DFT results

formula & symmetry & system & theory & remark & result & measured \\
\hline
Al1 B1 Ga1 N3 & #156 & pressure: 2.5 GPa & PET-MAD-S 1.6 (machine-learned potential) & - & average volume per atom 9 Å^3/atom & - \\
C2 Pb1 Si1 & #156 & ordered, space group P3m1, 12% unlike pairs & DFT (LDA) & - & formation enthalpy 0.8 eV per atom & - \\
Sn1 Te4 Ti1 & #10 & - & rev-vdW-DF2 & - & density ρ 6.280 g/cm3; mean distance to the closest neighbouring atom 2.808 Å; cell length a 6.281 Å; b lattice parameter 3.881 Å; lattice parameter c 7.353 Å; conventional unit-cell parameter β 92.94 ° & - \\
cubic SrFeO3 & - & without spin polarization & revTPSS & doubtful: it includes the strain energy of another functional's geometry & relative energy vs. the run started from ferromagnetic order 1117 meV per Fe atom & - \\
Ba1 Mg2 Sb2 & #164 & - & RPBE & - & formation enthalpy -0.8 eV per atom & - \\
Au2 Se1 Te2 & - & nanosheet, constrained to the Bi2Te2Se lattice & DFT (LDA) & - & WF 5.0 eV & - \\
As2 Ga1 In2 P1 & #115 & -1% biaxial strain parallel to (001) & DFT (PBEsol) & - & strain energy per atom 1.469 meV/atom; average in-plane normal stress (+ tensile, − compressive) -0.913 GPa & - \\
Ga4B2N3As3 & Cm & on the lattice of Ga4B2N3Sb3 & DFT (r2SCAN) & - & D(E) averaged from about 0.4 eV below to about 0.4 eV above E_F 0.220 states/eV per atom & - \\
Al2 Mg1 O4 & #160 & -0.5% biaxial strain parallel to (0001) & HSE06@PBE & - & computed E_g^dir 6.260 eV & - \\
CaMnSi & P4/nmm & - & MACE-MPA-0 (machine-learned potential) & - & formation enthalpy -0.4 eV per atom & - \\
HfTiSi2 & Pmc21 & +2% biaxial strain in the (001) plane & PET-OMAD-S (machine-learned potential) & - & average volume per atom 16 Å^3/atom & - \\
Hf2 Pt1 S5 Se1 & - & nanosheet & hybrid DFT (HSE06) & - & computed bandgap energy 2.0 eV & - \\
Ge1 Si3 & #156 & -3% biaxial strain parallel to (0001) & DFT (r2SCAN) & - & hole conductivity effective mass (directional harmonic mean) 0.230 m₀; strain energy per atom 28.51 meV/atom; average in-plane normal stress (+ tensile, − compressive) -7.670 GPa & - \\
C1 Li1 O2 & #14 & - & DFT (LDA) & - & formation enthalpy -1.9 eV per atom & formation enthalpy = -1375 kJ/mol for Li2C2O4, or -1.782 eV/atom (powder, 298.15 K, solution calorimetry) \\
RbVFeO6 & Imma & - & PET-OMat-S (machine-learned potential) & - & wavenumber of the lowest-lying optical phonon at the Brillouin zone centre (negative if imaginary) -215.0 cm-1 & - \\
C1 Hf2 N1 & #166 & - & vdW-DF2 & - & computed bandgap energy 0.0 eV & - \\